tetragonal TaAuAl (0 0 1) in P4/nmm, no. 129 (8.7 Å thick layer) was studied in DFT (PBEsol), where its calculated band gap equals 0.0 eV. hexagonal YCu3Ga2 (10-10) in P63/mmc, no. 194 (10.6 Å thick layer) was studied in HISS, where its calculated band gap equals 0.0 eV. monoclinic Ca2AgGaN (0 0 1) in P21/m, no. 11 (22.1 Å thick layer) was studied in HSE12s, where its calculated band gap equals 0.0 eV. Within r²SCAN+D3(BJ), the (100) surface of beta-PtO2 in Pnnm (6.7 Å film) is found to have a calculated band gap of 0.0 eV. Experimentally, PtO2 (P-3m1) has a band gap of 1.3 eV (film, optical). orthorhombic K2Li2SnTe4 in Fmm2, no. 42 was studied in HSE06 hybrid DFT, where its calculated band gap equals 1.7 eV. tetragonal LaRhNiGa2 in P4/nmm, no. 129 was studied in HSE06 hybrid DFT, where its calculated band gap equals 0.0 eV. tetragonal Ti4CoBi2 (1 0 1) in I4/mcm, no. 140 (10.9 Å thick layer) was studied in DFT (PBEsol), where its calculated band gap equals 0.0 eV. Within TASK, alpha-LiN3 (0 1 0) (8.2 Å thick layer) is found to have a calculated band gap of 5.1 eV.